Calculations on C incorporated on the B sublattice in AlB2-type HfB₂ (site fraction 1/16) with rSCAN yield a density of states within about 0.4 eV of the Fermi level of 0.135 states/eV per atom.
With PBE, we obtain for the trigonal TiMoC(112̄0) surface [P3m1] (film thickness 7.5 Å) a work function of 3.53 eV.
Calculations on SnGeSi [P3m1] with PBEsol yield a lattice constant a of 4.172 Å and a lattice constant c of 10.21 Å.
Calculations on a neutral Bi self-interstitial in tetragonal Al₅Sb₄Bi [I4̄m2] (supercell of 50 atoms) with r²SCAN+D4 yield a theoretical widest gap near the Fermi level of 0.244 eV and a theoretical gap between filled and empty levels of 0.000 eV.
Calculations on the monoclinic HfZrO₄(1 0 0) surface [P2₁] (film thickness 15.1 Å) with PBEsol yield an ionization potential of 7.28 eV.
With PET-OMAD-S (machine-learned potential), we obtain for rhombohedral YSc₂Al₂N₅ [R3m] a shear modulus (Hill average) of 135.9 GPa, a Young's modulus (Hill average) of 333.0 GPa, an elastic constant C11 of 403.5 GPa, an elastic constant C12 of 117.8 GPa, an elastic constant C13 of 78.71 GPa and an elastic constant C33 of 460.6 GPa.
With LDA, we obtain for the tetragonal CdZn₄S₅(1 0 0) surface [I4̄m2] (film thickness 7.8 Å) a theoretical band gap of 2.15 eV. Measurements on CdZn4S5 (alloy, F-43m) find a band gap of 3.25 eV (film, 190 nm, optical absorption).
Calculations on a neutral Al-on-Sb antisite in orthorhombic In₃AlN₃Sb [Pmm2] (vs. pure elements, 32 atoms/cell) with PBE+D4 yield a defect formation energy of 0.26 eV.
With PBEsol, we obtain for In2Ga3P5 [R3m] a lowest optical phonon at the zone centre (negative if imaginary) of 42.94 cm⁻¹.
With r²SCAN+rVV10, we obtain for an isolated sheet of rhombohedral TaS₂ [R3̄m] (2-layer) a density of states within about 0.2 eV of the Fermi level of 0.461 states/eV per atom.
Calculations on a neutral Si vacancy (site 4 of 4) in Ti2SiGe [Pm] (32-atom cell) with PBEsol yield a density of states within about 0.4 eV of the Fermi level of 0.671 states/eV per atom.
Calculations on a neutral vacancy on the Ru sublattice in B2 RuAl (supercell of 32 atoms) with r2SCAN yield a mean outward shift of the defect site's first shell of neighbours of 0.020 Å and a largest shift of a host atom of 0.022 Å.
Calculations on the orthorhombic HfZrNbN₃(0 1 0) surface [Imm2] (film thickness 8.9 Å) with PBEsol yield a density of states within about 0.2 eV of the Fermi level of 0.407 states/eV per atom.
With PET-OMat-S (machine-learned potential), we obtain for Zn incorporated on the In sublattice in orthorhombic YScInN₃ [Imm2] (site fraction 1/5) a substitution energy of 0.70 eV.
Calculations on tetragonal Lu₂TaNbO₈ [I4̄m2] with PBEsol yield a mean electron mass of 0.76 electron masses.
Calculations on the (111) surface of diamond cubic Si [Fd-3m] (9.5 Å film, hydrogen-capped) with r2SCAN yield a theoretical band gap of 1.37 eV. Measurements on bulk Si (diamond structure, Fd-3m) find a band gap of 1.12 eV.
Calculations on an isolated sheet of monoclinic Hf₂ZrS₆ [C2/m] (2-layer) with PBE+D3(BJ) yield a cleavage energy of 0.41 J/m².
Calculations on a neutral vacancy on the Na sublattice (site 1 of 2) in cubic Na₂Zn₃Te₄ [P4̄3m] (vs. pure elements, 36 atoms/cell) with PET-OMat-S (machine-learned potential) yield a defect formation energy of 1.05 eV.
With SCAN, we obtain for the (11-20) surface of ScGaN2 [P3m1] (8.5 Å film) an ionization potential of 4.53 eV.
With PBEsol, we obtain for N substituting for C in a sheet of C (1 in 32) a lattice constant a of 2.456 Å, a height between the outermost atoms of 0.000 Å, a mean distance from the doped site to its 3 nearest neighbours of 1.407 Å and a change in area per atom of -0.411 %.
With PBE0, we obtain for a neutral vacancy on the In sublattice in 2H-CuInO₂ (supercell of 32 atoms) a theoretical gap between filled and empty levels of 0.000 eV, a net spin moment of the cell of 3 μB and a largest spin moment on one atom of 0.309 μB.
With PET-OMAD-S+D3(BJ) (machine-learned potential), we obtain for tetragonal Ga₂AlP₃ [I4̄m2] a volume of 19.7 Å³ per atom.
With PBEsol, we obtain for orthorhombic AgAlSeS [I2₁2₁2₁] a theoretical band gap of 1.45 eV.
With PBE, we obtain for the C54 TiSi₂(0 0 1) surface [Fddd] (film thickness 10.6 Å) a work function of 3.71 eV. When TiSi2 (Fddd) is measured, the work function is 3.95 eV.